HfWSe4 (Pc, #7) by PET-MAD-S 1.6 (machine-learned potential) => bulk modulus 95 GPa
ScSbSe2Te, 2D form by DFT-PBE => mean in-plane Young's modulus of the sheet 66.62 N/m
As2Se3 (C2/m, #12), +2% (100) biaxial strain, out-of-plane dimension fixed by PET-OMat-S+D3(BJ) (machine-learned potential) (remark: without LO-TO splitting) => highest zone-center phonon 242 cm-1
LiAgCl2 (R-3m, #166), under uniaxial strain of +1.6% in the [1-100] direction, other dimensions fixed by DFT-PBEsol => lowest optical phonon at the zone centre (negative if imaginary) 74.80 cm⁻¹
In2PAs (Pmn2_1, #31), uniaxial [100] strain of -1% by GFN1-xTB (tight binding) => energy relative to the unstrained cell 0.478 meV/atom, uniaxial stress, positive in tension -0.542 GPa
SiO2 (C2), -1.5% biaxial strain in the (001) plane by DFT-PBE => electron effective mass 0.58 m_e [observed: SiO2 (amorphous): electron mass = 0.5 m_e (film, tunnelling effective mass, thermally grown thin oxide, Fowler-Nordheim tunnelling)]
WSe2, 2D form by PBE0@PBE => ionization potential 5.7 eV
PI3 (R-3) by PBE+D3(BJ) => lowest optical phonon at the zone centre (negative if imaginary) 39.52 cm⁻¹, mean electronic relative permittivity 7.213, long-wavelength refractive index (mean over directions) 2.686, birefringence (extraordinary less ordinary index) -0.316
NaCl-type SnSb by PET-OMat-S (machine-learned potential) => volume 29 Å³/atom [observed: volume = 28.79 Å³/atom (diffraction)]
L12 ZrIr3 (Pm-3m), +1% biaxial strain in the (001) plane by MACE-MPA-0 (machine-learned potential) (remark: without LO-TO splitting) => highest zone-center phonon 187 cm-1
PbO, 2D form, in-plane uniaxial ε = -1.5%, ⊥ shortest lattice translation by rSCAN => ionization potential 4.8 eV
Mg10TlIn (C2, #5) by DFT-PBE => density of states within about 0.4 eV of the Fermi level 0.404 states/eV per atom
CdMgSTe (R3m, #160), +3% (10-10) biaxial strain, out-of-plane dimension fixed by HSE06@PBE => theoretical band gap 1.2 eV
HfTi3O8 (C222, #21), uniaxial [010] strain of +2.4% by DFT (LDA) => electron effective mass 0.66 m_e
Hf2ZrS3Se3 (P3m1, #156), biaxial ε_∥ = +1.5%, (0001) plane by r2SCAN+D3(BJ) => hole mass (harmonic mean over directions) 0.295 m_e, energy relative to the unstrained cell 5.219 meV/atom, mean in-plane stress, positive in tension 2.325 GPa
Pb3Sn2HgS6 (P4mm, #99), 0.5 GPa by DFT-r2SCAN => lattice constant a 4.119 Å, lattice constant c 17.58 Å, density 6.972 g/cm³, mean distance to the nearest neighbour 2.860 Å, mean distance from the Hg site to its 2 nearest neighbours 2.903 Å